First-principles data

[PBEsol] monoclinic Mo4Mn5CrFe2 (C2/m, #12): volume = 12.0 Å³ per atom
[PBEsol] orthorhombic Ag8InGaSn2Sb4 (Fmm2, #42): volume = 20.8 Å³ per atom
[HSE06] rhombohedral Ta2V3Cu (R-3m, #166): volume = 14.5 Å³ per atom
[r2SCAN] W6Mo3Cr3C2N10 (Cm) (remark: doubtful: the cells may be in different spin or electronic states, so their differences needn't come from the stated change): volume = 9.6 Å³ per atom
[HSE06] MgNb2C (Cm): volume = 15.8 Å³ per atom
[PBEsol] orthorhombic CaSr3Pd (Fmm2, #42): volume = 41.4 Å³ per atom
[SevenNet-0 (machine-learned potential)] tetragonal Zr3Pd4Sb2As2 (I-42m, #121): volume = 21.3 Å³ per atom
[HSE06] tetragonal KHI2 (I4/mcm, #140): volume = 36.1 Å³ per atom
[PBEsol] orthorhombic Ti3Sn: volume = 17.3 Å³ per atom
[r2SCAN] orthorhombic CaPbSn2Te2S2 (Imma, #74): volume = 29.5 Å³ per atom
[LDA] monoclinic Al6AsP5 (Cm, #8): volume = 20.4 Å³ per atom
[PET-OMat-S (machine-learned potential)] monoclinic Cs2RbCr3Se6 (Cm, #8): volume = 26.4 Å³ per atom
[PET-OMAD-S (machine-learned potential)] tetragonal IrSn4 (P4/nbm, #125): volume = 22.6 Å³ per atom; vs lab value: IrSn4 (I41/acd): volume 22.66 Å³/atom (diffraction)
[HSE06] orthorhombic Hf2TiMo9 (Immm, #71): volume = 16.2 Å³ per atom
[PBEsol] LaCoSb2 (P4/nmm): volume = 23.5 Å³ per atom
[MS-B86bl] monoclinic GaBAl3N5 (Cm, #8): volume = 9.8 Å³ per atom
[PBEsol] tetragonal LaYAu4 (P4/mmm, #123): volume = 21.5 Å³ per atom
[r2SCAN] monoclinic BeAs2 (P2_1/c, #14): volume = 19.3 Å³ per atom
[PBEsol] tetragonal Fe5Sb4 (I4/m, #87): volume = 17.1 Å³ per atom
[PET-OMat-S (machine-learned potential)] triclinic CsSe3 (P-1, #2): volume = 39.0 Å³ per atom
[PBEsol] Sc3Mo4 (I4/mmm): volume = 18.1 Å³ per atom
[PBEsol] monoclinic Hg2Tl4TeO (P2/m, #10): volume = 28.6 Å³ per atom
[PET-MAD-S 1.6 (machine-learned potential)] Cs2CaI4 (I4/mmm): volume = 51.8 Å³ per atom
[r2SCAN] trigonal AlGaSi2O6 (P31m, #157): volume = 11.4 Å³ per atom
[MACE-MPA-0 (machine-learned potential)] CrMoPt2Pd2 (Pmm2): volume = 15.1 Å³ per atom
[rVV10] Co2NiTe6 (P-31m): volume = 24.0 Å³ per atom
[r2SCAN] wolframite-type MgWO4 (P2/c): volume = 10.9 Å³ per atom; vs lab value: volume 11.00 Å³/atom (diffraction)
[PET-OMat-S (machine-learned potential)] MoAl5 (R32): volume = 15.4 Å³ per atom; vs lab value: MoAl5 (R-3c): volume 15.47 Å³/atom (diffraction)
[PET-MAD-S 1.6+D3(BJ) (machine-learned potential)] SiS2 (P21/c): volume = 22.8 Å³ per atom; vs lab value: SiS2 (I-42d): volume 21.34 Å³/atom (diffraction)
[r2SCAN] monoclinic Zr3NbFe4P4 (Pm, #6): volume = 13.5 Å³ per atom
[PBEsol] YNi3Al2 (Cmmm): volume = 14.5 Å³ per atom
[rVV10] monoclinic TaWS2Se2 (Cm, #8): volume = 20.6 Å³ per atom